Simulation summary

## merenskyite (PdTe$_2$), (0001) in-plane biaxial strain of -3%, no out-of-plane cell relaxation
WC results
calculated E$_{gap}$: 0.00 eV
observed: unstrained PdTe2 (C6, P-3m1): band gap 0 eV (a metal, no gap)

## L12 ScPd3 (Pm-3m), on the lattice of LuPd3
DFT (PBE) results
calculated E$_{gap}$: 0.00 eV

## Sc$_6$C$_5$N (No. 12)
r2SCAN meta-GGA results
calculated E$_{gap}$: 0.00 eV

## LiAlI$_4$, two-dimensional structure
HSE06 hybrid DFT results
calculated E$_{gap}$: 2.55 eV

## MgWO$_4$ (No. 141)
HSE06@PBE results
calculated E$_{gap}$: 6.28 eV
observed: MgWO4 (P2/c): band gap 4.95 eV (77 K, excitation threshold of thermally stimulated luminescence)

## CrPS$_4$ (No. 12), (001) in-plane biaxial strain of -2.25%, no out-of-plane cell relaxation
RPBE results
calculated E$_{gap}$: 0.59 eV
observed: unstrained CrPS4 (C2/m): optical gap 1.4 eV (optical absorption edge)

## ordered AgCl$_{0.5}$Br$_{0.5}$ (No. 38)
HSE06@PBE results
calculated E$_{gap}$: 1.59 eV

## FeCo$_2$PtB$_4$ (No. 6), keeping the FeCo$_2$NiB$_4$ lattice
revPBE results
calculated E$_{gap}$: 0.00 eV

## AlBAs2 (R3m), -1.5% uniaxial strain along [0001]
DFT-LDA results
calculated E$_{gap}$: 0.43 eV

## Ti$_2$WMoS$_8$ (No. 156)
r2SCAN+rVV10 results
calculated E$_{gap}$: 0.00 eV

## La5Pb3Br (P63/mcm)
DFT (PBEsol) results
calculated E$_{gap}$: 0.00 eV

## BaAlSiH (No. 156), ε$_{biax}$ = -0.5% in the (0001) plane
rSCAN results
calculated E$_{gap}$: 0.94 eV

## ordered Sn$_{0.5}$Ge$_{0.5}$O (No. 129), ε$_{biax}$ = -0.75% in the (001) plane
HSE06@PBE results
calculated E$_{gap}$: 1.44 eV

## CoNi$_3$Ge$_2$Si$_2$ (No. 6), ε$_{biax}$ = +0.5% in the (001) plane
DFT (PBEsol) results
calculated E$_{gap}$: 0.00 eV

## CdCuO$_2$ (No. 156), +1.6% [0001] uniaxial strain
DFT (PBEsol) results
calculated E$_{gap}$: 0.00 eV

## MgPb$_2$TeO$_6$ (No. 225)
HSE06@PBE results
calculated E$_{gap}$: 3.90 eV